Computed values

* Mg2ZnP2 in P2/m, #10: LAK ρ_calc 3.16 g/cm3
* UPtAs in P-3m1, #164, pH: 7: a Pourbaix diagram (r2SCAN, with tabulated energies of ions and oxides) aqueous decomposition free energy ΔG_pbx at 0 V and pH 7 1.22 eV atom⁻¹, fraction of atoms, not counting oxygen and hydrogen, that pass into solution or the gas phase at pH 7 and a potential of 0 V 0.0 %, volume ratio of oxygen-containing solid products to the parent phase at pH 7 and 0 V 0.6
* K4CrSe2Cl3 in R-3m, #166: r2SCAN+rVV10 (remark: the magnetic order is undecided) largest local moment 3.13 Bohr magnetons, spontaneous magnetization 0.13 T, FM stabilisation energy against the most favourable competing order 0.0 meV per magnetic atom
* CsBi in P212121: DFT (PBE) E_form -0.40 eV atom⁻¹
* Li2MnF5 in C2/c, #15: r2SCAN+U computed minimum direct band gap 2.36 eV
* vanadium dichloride in Pmma, #51: HSE06 hybrid DFT net spin moment 0.00 μB per atom
* strontium ferrate(VI) in Pnma, #62: r2SCAN+U net spin moment 0.00 μB per atom
* cobalt phosphosulphide in P2_1/c, #14: HSE06 hybrid DFT computed band gap 0.49 eV; vs lab value: CoPS (pyrite-type derivative, tetragonal): band gap 0.4 eV (298 K)
* ScCoSn in P4_2/mmc, #131: r2SCAN meta-GGA net spin moment 0.00 μB per atom
* GaO(OH) in R3m: r2SCAN meta-GGA E_form -1.70 eV atom⁻¹; vs lab value: GaO(OH) (Pnma): formation enthalpy -705.1 kJ/mol (powder, from solubility measurements and heat-capacity entropy)
* NiBe2B3 in P2_1/m, #11: r2SCAN meta-GGA E_form -0.06 eV atom⁻¹
* SrMgBiSb in Pnma, #62: r2SCAN meta-GGA net spin moment 0.00 μB per atom
* K2Na8O5 in I4/m, metal: Na: r2SCAN meta-GGA lower limit of the electrochemical stability window vs. Na 0.28 V, gravimetric sodium storage capacity in the initial reduction step 157 mAh/g, oxidation potential vs. Na metal 1.42 V, Na capacity of the first oxidation step 157 mAh/g
* Ac2MnPdO6 in Fm-3m: r2SCAN+U net spin moment 0.00 μB per atom
* Mn3P3N8 in R-3m, #166: DFT (PBE) V/N 8.5 Å^3/atom
* CoRh2Pt2 in P4/mmm, #123: r2SCAN meta-GGA (remark: the magnetic order is undecided) largest local moment 2.25 Bohr magnetons, spontaneous magnetization 0.00 T, spin polarization ratio at the Fermi energy (absolute value) 0.0 %, FM stabilisation energy against the most favourable competing order -2 meV per magnetic atom
* niobium metal: DFT (PBE) G-modulus 28 GPa, Young's modulus of elasticity 79 GPa; vs lab value: shear modulus 37.5 GPa (bcc, polycrystal, 298 K, commercial purity), Young's modulus 104.9 GPa (bcc, polycrystal, 298 K)
* CoCrCl4 in Fdd2: r2SCAN+U E_form -1.17 eV atom⁻¹
* NiCl2 in Fd-3m: r2SCAN+U computed band gap 3.20 eV; vs lab value: NiCl2 (R-3m): band gap 4.7 eV (single crystal, 100 K, photoconductivity)
* IrPtB2 in P-6m2, #187: r2SCAN meta-GGA ρ_calc 15.06 g/cm3, cohesive energy E_c 6.41 eV atom⁻¹, electronic DOS g(E_F) 0.242 per eV per atom
* BaEuCd2 in Fm-3m, #225: r2SCAN meta-GGA ρ_calc 6.26 g/cm3, cohesive energy E_c 1.92 eV atom⁻¹, electronic DOS g(E_F) 0.675 per eV per atom
* Cs2AgPS4 in Fddd: PET-MAD, harmonic (on a structure that the potential relaxed and DFT didn't) lowest Γ-point optical phonon frequency from a machine-learned potential (negative if imaginary) -18 1/cm, highest zone-centre mode wavenumber from an ML force field neglecting LO/TO splitting 531 1/cm, MLIP-predicted frequency of the softest cell-doubling mode (negative for an unstable mode) -10 1/cm, largest imaginary phonon frequency from a machine-learning potential (given as negative, 0 if none) -18 1/cm, maximum phonon frequency (machine-learning potential) 550 1/cm
* LuGaO3 in P6_3/mmc, #194: a fit to the RPA's screening (on r2SCAN's bands) screening parameter 1.47 Å⁻¹
* Rb3Mo2I9 in R3m: r2SCAN meta-GGA V/N 41.8 Å^3/atom